First-principles data

We ran vdW-DF2 on a freestanding sheet of WMoO6 in Pmn2_1, #31 (2-layer-thick film) and found that its ionization potential (IP) is 8.9 eV.
We ran DFT-PBEsol on SnGe in P3m1, #156 and found that its formation energy from the elements is 0.1 eV/atom.
When PdPtSn8 in C222, #21 is calculated with DFT-PBEsol, the vL (polycrystal) is 3.569 km/s, the polycrystalline transverse sound velocity is 1.874 km/s and the Debye characteristic temperature from elastic data is 217.8 K.
When the (11-20) facet of Al2PAs in R-3m, #166 (5.5-Å-thick slab) is calculated with DFT-PBE, the density of states within about 0.2 eV of the Fermi energy is 0.570 states/eV per atom.
We ran DFT-PBEsol on the (001) surface of Sn4Ge3 in C2/m (12.1 Å film) and found that its avg. NN distance rNN is 2.809 Å, its geometric slab thickness excluding atomic radii is 10.06 Å and its min. internuclear distance is 2.699 Å.
When a neutral zinc vacancy defect (VZn) in PtZn2 in Fm-3m, #225 (24-atom host supercell) is calculated with DFT-r2SCAN, the mean outward relaxation of the nearest neighbours around the defect is -0.017 Å and the maximum atomic displacement in the host lattice is 0.023 Å.
When a sheet of GeTiO3 is calculated with SCAN, the E_vac − E_CBM is 4.0 eV.
We ran DFT (LDA) on the (10-10) facet of hexagonal iron germanide in P6/mmm, #191 (14.3-Å-thick slab) (remark: doubtful: it includes the strain energy of another functional's geometry) and found that its surface energy σ is 2.0 J m-2.
When SnSi4C5 in P3m1 is calculated with DFT-HSE06, the calculated widest DOS gap near the Fermi level EF is 1.359 eV and the calculated occupied-unoccupied gap is 1.359 eV.
When AlGa2As3 in I-4m2, #119 is calculated with PET-MAD-S 1.6 (machine-learned potential), the bulk modulus K is 66 GPa.
We ran PET-OMAD-S (machine-learned potential) on gamma-yttrium disilicate in P2_1/c, #14 and found that its atomic volume is 13 Å3/atom. In the lab, Y2Si2O7 (C2/m) shows a volume of 12.91 Å³/atom (100 K, diffraction).
We ran DFT-PBE on a neutral oxygen vacancy defect (VO) in cubic barium zirconate in Pm-3m, #221 (40-atom supercell, referenced to the pure elements) (remark: doubtful) and found that its defect formation energy is 6.4 eV.